Simulation summary

compound & space group & system & theory & remark & result & experimental value \\
\hline
Pb3CGe2 & P3m1 & - & LDA & - & atomic volume 26 A^3/atom & - \\
spinel copper(II) gallate & - & - & r2SCAN & - & atomic volume 10 A^3/atom & - \\
TiWO5 & Pmn21, No. 31 & +1.6% isotropic strain within the (001) plane & PET-OMat-S (machine-learned potential) & - & elastic strain energy 6.171 meV atom⁻¹; half-trace of the in-plane stress tensor (compression negative) 4.254 GPa & - \\
zeta phase FeZn13 & - & +0.8% isotropic strain within the (001) plane & PBEsol & - & D(E) averaged from about 0.4 eV below to about 0.4 eV above EF 0.282 states/eV per atom; half-trace of the in-plane stress tensor (compression negative) 1.477 GPa & - \\
Al3Ga3As4P2 & Cm & - & PET-OMAD-S+D3(BJ) (machine-learned potential) & without LO-TO splitting & maximum zone-center phonon frequency (no LO-TO splitting) 432 1/cm & - \\
DyFe4B4 & P42/n, No. 86 & - & PBE & - & E_form -0.5 eV atom⁻¹ & - \\
Ba2BiTaO6 & R-3 & +1% uniaxial strain along [0001] & optB88-vdW & - & atomic volume 16 A^3/atom & - \\
CaPbHf2O6 & Amm2 & - & LDA & - & calculated lowest direct bandgap 3.348 eV & - \\
tin disulfide & - & two-dimensional structure & LDA & - & ionization potential (IP) 6.9 eV & - \\
rock salt hafnium nitride & Fm-3m, No. 225 & - & MS2 & - & D(E) averaged from about 0.2 eV below to about 0.2 eV above EF 0.296 states/eV per atom; ⟨vF⟩ 11.13 10⁵ m/s & - \\
Mo6NiTe8 & R-3, No. 148 & same cell size and shape as Mo6NiSe8 & PBEsol & - & ⟨dNN⟩ 2.522 angstrom; average of the 4 shortest interatomic distances from the Te site 2.626 angstrom & - \\
Ba2PbGeF12 & C2/m, No. 12 & -4.5% strain applied along the [010] axis & PBEsol & - & atomic volume 15 A^3/atom & - \\
bcc Fe & Im-3m & - & LDA & - & bulk modulus K 260 GPa & bulk modulus = 160 GPa (approximate) \\
TiTa8AlC6 & P-6m2, No. 187 & - & PBE & - & unit cell dimension a 3.128 angstrom; c lattice constant 24.70 angstrom; crystallographic density Dx 12.65 g/cc; ⟨dNN⟩ 2.292 angstrom; shortest Ti nearest-neighbour distance 3.026 angstrom; longest Ti bond length in the first coordination shell 3.128 angstrom & - \\
Ti3Ta2Nb3C4 & P3m1 & +1.2% biaxial strain in the (0001) plane & vdW-DF2 & - & D(E) averaged from about 0.4 eV below to about 0.4 eV above EF 0.729 states/eV per atom & - \\
2H-tungsten diselenide & - & +1% isotropic strain within the (0001) plane & GFN1-xTB (tight binding) & - & elastic strain energy 2.356 meV atom⁻¹; half-trace of the in-plane stress tensor (compression negative) 1.954 GPa & - \\
SnBi2Te4 & Cmme, No. 67 & - & GFN1-xTB (tight binding) & - & atomic volume 30 A^3/atom & - \\
rubidium chloride & Pm-3m, No. 221 & +0.5% isotropic strain within the (110) plane & GLLB-SC & doubtful & hole eff. mass (directional harmonic avg.) 1.752 m_e & - \\
CdMg4S3Se2 & R3m, No. 160 & - & PBEsol & - & hole eff. mass (directional harmonic avg.) 0.588 m_e; VRH shear modulus G 16.51 GPa; VRH Young's modulus 44.95 GPa; elastic stiffness coefficient c11 78.34 GPa; elastic stiffness coefficient c12 46.20 GPa & - \\
SnSi4CGe4 & R3m, No. 160 & - & PET-MAD-S 1.6 (machine-learned potential) & - & lowest zone-centre optic mode frequency (negative when imaginary) 45.85 1/cm & - \\
BiSbSe3 & Cm, No. 8 & - & PBE+D3(BJ) & doubtful: the gap is so narrow that the bands may be inverted & electron effective mass 0.15 m_e & - \\
HfTa2C3 & I4/mmm, No. 139 & - & MACE-MPA-0 (machine-learned potential) & without LO-TO splitting & maximum zone-center phonon frequency (no LO-TO splitting) 640 1/cm & - \\
Li2PbSb2O7 & I4/mmm, No. 139 & - & PBEsol & - & electron effective mass 0.38 m_e & - \\
LaIr2Si2 & P4/nmm & -1% uniaxial strain along [001] & PBEsol & - & elastic strain energy 1.105 meV atom⁻¹; σ (uniaxial, tension positive) -1.876 GPa & - \\
gallium nitride & P63/mmc, No. 194 & - & PBEsol & - & atomic volume 10 A^3/atom & GaN (P63mc): volume = 11.52 Å³/atom (diffraction) \\
tetragonal WO3 & P4/ncc & +2.4% biaxial strain in the (001) plane & PBEsol & - & atomic volume 14 A^3/atom & unstrained WO3 (P4/ncc): volume = 13.74 Å³/atom (diffraction) \\
LaBN2 & P-1, No. 2 & -1.5% isotropic strain within the (010) plane & PBEsol & - & atomic volume 12 A^3/atom & unstrained LaBN2 (P-1): volume = 12.64 Å³/atom (diffraction) \\
Cu3Se2 & Cmm2, No. 35 & -3.6% isotropic strain within the (001) plane & vdW-DF-C09 & - & atomic volume 17 A^3/atom & unstrained Cu3Se2 (P-421m): volume = 17.54 Å³/atom (diffraction) \\
HfTi3O8 & C2/m & +3% uniaxial strain along [010] & PBE & - & calculated band gap Eg 1.9 eV & - \\
half-Heusler TiCoAs & F-43m, No. 216 & - & PET-OMAD-S (machine-learned potential) & - & lowest zone-centre optic mode frequency (negative when imaginary) 244.3 1/cm & - \\
Pd2AgBi & Fm-3m, No. 225 & - & PBEsol & - & bulk modulus K 133 GPa & - \\
InGa2P3 & P3m1, No. 156 & - & PET-OMAD-S (machine-learned potential) & without LO-TO splitting & maximum zone-center phonon frequency (no LO-TO splitting) 360 1/cm & - \\